Simulation summary

compound & symmetry & system & lab value & functional & V/N [Å³/atom] \\
\hline
GeIr$_2$O$_7$ & C222$_1$, orthorhombic & - & - & r²SCAN+rVV10 & 10 \\
NbCrMnAl$_5$ & I4mm, tetragonal & - & - & DFT-r2SCAN & 15 \\
CaRuO$_3$(O$_2$) & C2/m, monoclinic & - & - & DFT-r2SCAN & 13 \\
C$_{20}$H$_2$O$_{10}$N$_{20}$Se$_{18}$ & P$\bar{1}$, triclinic & - & - & r²SCAN+D4 & 16 \\
Ni$_3$AlH & Pm$\bar{3}$m, cubic & - & - & DFT-r2SCAN & 9 \\
Ru$_2$VO$_5$ & P$\bar{1}$, triclinic & - & - & r²SCAN+U & 11 \\
TiCrSi2 & Pmn21 & - & - & DFT-r2SCAN & 14 \\
Td-WSe$_2$ & Pmn2$_1$, orthorhombic & spin-unpolarized & WSe2 (P63/mmc): volume 20.26 Å³/atom (diffraction) & r²SCAN+rVV10 & 21 \\
Cr$_2$Mo$_4$O$_9$ & P$\bar{3}$c1, trigonal & - & - & r²SCAN+U & 11 \\
Ba3Ni3As4 & C2/m & - & - & DFT-r2SCAN & 25 \\
MgWAg$_2$ & P4/nmm, tetragonal & - & - & DFT-r2SCAN & 17 \\
Li3WO4(OH) & P-1 & - & - & DFT-r2SCAN & 9 \\